First-principles data

titanium orthosilicate (F-43m) was studied in PBE, where its theoretical minimum vertical band gap equals 4.213 eV.
Within HSE06@PBE, Zn2CdO3 (Cm) (uniaxially strained by +2% along [010], zero transverse strain) is found to have a theoretical band-gap energy of 1.7 eV.
SnAuCdLi (F-43m) was studied in PET-MAD-S 1.6 (machine-learned potential), where its formation energy per atom equals -0.3 eV atom⁻¹.
Sn2GeSiO8 (C2) was studied in PBEsol (remark: doubtful), where its directionally averaged hole effective mass (harmonic mean) equals 4.375 m₀.
Cd4PbS5 (I4/mmm) was studied in PET-MAD-S 1.6 (machine-learned potential), where its G_Hill equals 32.85 GPa, its VRH Young's modulus equals 85.19 GPa, its second-order elastic constant C11 equals 106.2 GPa, its second-order elastic constant C12 equals 50.89 GPa, its second-order elastic constant C13 equals 47.09 GPa and its second-order elastic constant C33 equals 126.7 GPa.
Ca2MgH4Bi2O10 (P-1) was studied in MACE-MPA-0 (machine-learned potential), where its G_Hill equals 25.62 GPa, its VRH Young's modulus equals 66.45 GPa, its Hill-averaged Poisson ratio equals 0.297, its aggregate compressional wave velocity VP equals 4.399 km s⁻¹, its polycrystalline transverse sound velocity equals 2.365 km s⁻¹ and its Debye temperature from elastic constants equals 333.5 K.
Within r2SCAN, GeC3O8 (C2) (+1% [100] uniaxial strain) is found to have an effective mass of electrons of 0.87 m₀.
Within PET-OMat-S (machine-learned potential), PbGeSTe (R3m) is found to have a G_Hill of 16.24 GPa, a VRH Young's modulus of 41.26 GPa, a second-order elastic constant C11 of 66.89 GPa, a second-order elastic constant C12 of 21.59 GPa, a second-order elastic constant C13 of 20.20 GPa and a second-order elastic constant C33 of 31.49 GPa.
Mo2TiSiC4 (P3m1) (ordering with P3m1 symmetry, 30% of pairs unlike) was studied in r2SCAN, where its formation energy per atom equals 0.1 eV atom⁻¹.
As measured, SrSnO3 (orthorhombic, Pnma) has an optical gap of 3.88 eV (powder, UV-Vis reflectance). Within HSE06, strontium tin oxide (P63mc) is found to have a theoretical band-gap energy of 4.1 eV.
Within PBE+D3(BJ), Sn2CuAu (Pnnm) ((100)-plane biaxial strain: +3%) is found to have a cell volume per atom of 22 Å3/atom.
Within LDA, alpha-lithium aluminium oxide (R-3m) ((11-20)-plane biaxial strain: +1%) (remark: without LO-TO splitting) is found to have an ω_max(Γ) of 721 cm^-1.
In the lab, unstrained FeTe (P4/nmm) shows an ordered moment of 2 μB (for Fe). Within rev-vdW-DF2, ferrous telluride (Cmme) ((001)-plane biaxial strain: +2.4%) is found to have a mean density of states in a window of roughly ±0.4 eV centred on EF of 0.829 states/eV per atom, a largest on-site spin moment of 1.893 μB, a strain-induced change in total energy of 6.642 meV per atom and a ⟨σ∥⟩ (tension positive) of 1.919 GPa.
Within PET-OMat-S+D3(BJ) (machine-learned potential), Li7TaAs4 (C2/c) is found to have a cell volume per atom of 17 Å3/atom.
FeMnNb2 (P4/mmm) was studied in PBEsol, where its formation energy per atom equals -0.1 eV atom⁻¹.
As measured, unstrained GaPO4 (P3121) has a volume of 12.60 Å³/atom (173 K, diffraction). α-gallium(III) phosphate ((0001)-plane biaxial strain: -0.75%) was studied in SevenNet-0+D3(BJ) (machine-learned potential), where its cell volume per atom equals 13 Å3/atom.
ZnCdS2 (P3m1) ((0001)-plane biaxial strain: -0.5%) was studied in HSE06@PBE, where its theoretical band-gap energy equals 2.3 eV.
As measured, InAs (F-43m) has a volume of 27.79 Å³/atom (diffraction). Within PBEsol, wurtzite indium monoarsenide is found to have a cell volume per atom of 28 Å3/atom.
Within PET-OMat-S (machine-learned potential), CdY (Pm-3m) (cell parameters taken from YZn) (remark: without LO-TO splitting) is found to have an ω_max(Γ) of 156 cm^-1.
Within LDA, ZnPbSeTe (Fmmm) is found to have a mean density of states in a window of roughly ±0.2 eV centred on EF of 0.349 states/eV per atom.
Within PBEsol, tetragonal LiH2N ((110)-plane biaxial strain: -4.5%) is found to have a total (electronic + ionic) dielectric constant of 7.
Within PBEsol, Al12CuAgPt2 (P3m1) (at p = 20 GPa) is found to have a theoretical band-gap energy of 0.0 eV.
Within PBE, Pd4Ba2PSi3 (P4mm) (remark: doubtful: the k-mesh, or the interpolation on it, may be too coarse) is found to have a mean density of states in a window of roughly ±0.2 eV centred on EF of 0.443 states/eV per atom.
Measurements on Zn3MgO4 (alloy, P63mc) find a band gap of 3.83 eV (film, optical absorption). Within GW (G0W0@PBE), Zn3MgO4 (P3m1) is found to have a theoretical minimum vertical band gap of 2.382 eV.
B5P3Sb2 (R3m) was studied in PET-OMAD-S (machine-learned potential), where its cell volume per atom equals 14 Å3/atom.
Ge2SbAlTe5 (P3m1) was studied in vdW-DF-C09 (remark: doubtful: it includes the strain energy of another functional's geometry), where its formation energy per atom equals -0.2 eV atom⁻¹.
InI (Cmcm) (+0.8% uniaxial strain along [010]) was studied in r2SCAN+D3(BJ), where its effective mass of electrons equals 0.25 m₀.
Within LDA, aluminium thiophosphate (I222) ((001) biaxial strain, ε∥ = +2.4%, ε⊥ = 0) is found to have a lowest ω_opt(Γ) (< 0 if imaginary) of 64.11 cm^-1.
Within MACE-MPA-0 (machine-learned potential), Nb2InScO8 (P2) is found to have a bulk modulus of 156 GPa.
In the lab, unstrained Li16Nb2N8O (R-3) shows a = 5.984 Å (single crystal, single-crystal diffraction). Within PBE, Li16Nb2N8O (R-3) (+1.6% biaxial strain in the (0001) plane) is found to have a unit cell dimension a of 6.070 Å, a lattice constant c of 25.13 Å, a mass per unit volume of 2.640 g/cc, a mean distance to the closest neighbouring atom of 2.024 Å, a shortest center-to-vertex distance in the O coordination polyhedron of 1.934 Å and a maximum distance from O to its first-shell neighbors of 2.069 Å.
rutile manganous fluoride ((001)-plane biaxial strain: +2.4%) was studied in PBEsol (remark: not the ground state), where its lattice strain Δd/d0 of the (001) planes equals -2.194 %.
Within PET-OMat-S (machine-learned potential), zinc-blende boron monophosphide (F-43m) (-1.5% [111] uniaxial strain) is found to have a strain-induced change in total energy of 3.253 meV per atom and an applied uniaxial stress (σ > 0 for tension) of -5.840 GPa.